## CdZn3S4 (P3m1), uniaxial strain ∥ [1-100]: -1.2%
DFT-PBEsol results
theoretical smallest direct gap: 1.482 eV
expt.: Cd0.25Zn0.75S (alloy, P63mc): band gap 3.2 eV (film, optical absorption)

## zinc-blende silicon carbide, uniaxial strain ∥ [001]: -2.4%
GFN1-xTB (tight binding) results
theoretical band gap: 1.76 eV
expt.: unstrained SiC (β (cubic, diamond-type), F-43m): band gap 2.2 eV

## Mg3Zn4S3Se4 (Imm2), -4.5% equibiaxial strain in (001), other strain components zero
DFT-PBEsol results
hole mass (harmonic mean over directions): 0.462 m_e
energy relative to the unstrained cell: 42.91 meV/atom
mean in-plane stress, positive in tension: -7.325 GPa

## SnMoS4 (P-6m2), +1.5% biaxial strain in the (0001) plane, other dimensions held
PET-MAD-S 1.6+D3(BJ) (machine-learned potential) results
lowest optical phonon at the zone centre (negative if imaginary): -41.75 cm⁻¹